Simulation summary

monoclinic ordered Zr1.5Ti0.5O3S [Pm] / rSCAN (remark: doubtful) / mean electron mass 2.88 electron masses
rhombohedral AlO4TlZn [R3m] / r2SCAN meta-GGA / volume 11.7 Å³ per atom
monoclinic AsGaInN [Pm], uniaxially strained by +1% along [010], zero transverse strain / PBE+D4 / density of states within about 0.2 eV of the Fermi level 0.098 states/eV per atom
Sn3GeSi2N8 [Pm] / DFT (PBE) / shortest distance from Ge to its first shell of neighbours 1.832 Å / longest distance from Ge to its first shell of neighbours 1.878 Å
tetragonal elemental iron (Fe) [I4/mmm] / DFT (PBE) / density of states within about 0.4 eV of the Fermi level 1.291 states/eV per atom / largest spin moment on one atom 1.644 μB [observed: Fe (γ (fcc), Fm-3m): ordered moment = 0.7 μB (for Fe, approximate, metastable γ-Fe at low temperature)]
AuFeTe2 [Cm], +4.5% uniaxial strain along [100], other dimensions held / DFT (PBEsol) / mean distance to the nearest neighbour 2.573 Å / shortest distance from Fe to its first shell of neighbours 2.506 Å / longest distance from Fe to its first shell of neighbours 2.603 Å
AuBSe2 [P3m1] / DFT (PBEsol) / volume 19.0 Å³ per atom
Mg2PCl [R3m], -2.4% biaxial strain in the (0001) plane / DFT-LDA / computed band gap 0.00 eV
tetragonal O6Pb2SnZr [P4mm] / RPBE / energy of formation -1.89 eV per atom
In4GaN3As2 [R3m], at 20 GPa / DFT (PBE) / density of states within about 0.2 eV of the Fermi level 0.298 states/eV per atom
cubic thorium (Th) [Fm-3m], I4/mmm before relaxation / r2SCAN meta-GGA / volume 32.0 Å³ per atom [observed: volume = 32.86 Å³/atom (diffraction)]
HfCu [Pm-3m] / r2SCAN meta-GGA / volume 16.6 Å³ per atom
IrInAs [F-43m] / PET-MAD-S 1.6 (machine-learned potential) (remark: without LO-TO splitting) / top optical phonon 165 cm⁻¹
trigonal IrOTe [P3m1] / r2SCAN+rVV10 (remark: doubtful: two programs disagree under rev-vdW-DF2) / lattice constant c 4.675 Å
Ti2Sn [P63/mmc], at 2.5 GPa / PET-OMat-S (machine-learned potential) / volume 18.0 Å³ per atom [observed: Ti2Sn (P63/mmc) at ambient pressure: volume = 17.81 Å³/atom (diffraction)]
monoclinic As3Ga2In4Sb3 [C2], +1.2% axial strain in the [001] direction / PET-OMAD-S+D3(BJ) (machine-learned potential) / energy relative to the unstrained cell 0.506 meV/atom / uniaxial stress, positive in tension 0.498 GPa
hexagonal aluminium nitride (AlN) [P-6m2] / DFT-LDA / energy of formation -1.20 eV per atom [observed: AlN (P63mc): formation enthalpy = -318 kJ/mol (298.15 K)]
trigonal ordered Hg0.5Mg0.5S [P3m1], uniaxially strained by +2% along [0001], zero transverse strain / AM05 / computed band gap 0.69 eV
tetragonal Co3Fe [P4/mmm], under biaxial strain of +2% in the (100) plane / r2SCAN meta-GGA / density of states within about 0.2 eV of the Fermi level 0.709 states/eV per atom / mean Fermi velocity 3.875 10⁵ m/s / spin polarisation near the Fermi level -62.70 % / largest spin moment on one atom 2.889 μB
hexagonal barium silicide (BaSi2) [P6/mmm], +0.5% axial strain in the [1-100] direction / MACE-MPA-0 (machine-learned potential) / volume 25.7 Å³ per atom [observed: unstrained BaSi2 (P6/mmm): volume = 26.87 Å³/atom (diffraction)]
orthorhombic Ag3Cu3Sn2 [Pmm2], under biaxial strain of +1.5% in the (001) plane / r2SCAN meta-GGA / density of states within about 0.2 eV of the Fermi level 0.237 states/eV per atom
hexagonal Mo2ReS8W [P-6m2] / GFN1-xTB (tight binding) (remark: doubtful: it relaxed to a cell whose proportions differ from the given one's by over 8%) / volume 17.5 Å³ per atom
trigonal Ga2InO6Sc [P3m1], under biaxial strain of +1% in the (0001) plane / mBJ / mean electron mass 0.36 electron masses
monoclinic dicopper tin trisulfide / SevenNet-l3i5 (machine-learned potential) / energy of formation -0.34 eV per atom [observed: formation enthalpy = -264 kJ/mol (from its formation enthalpy from sulphides)]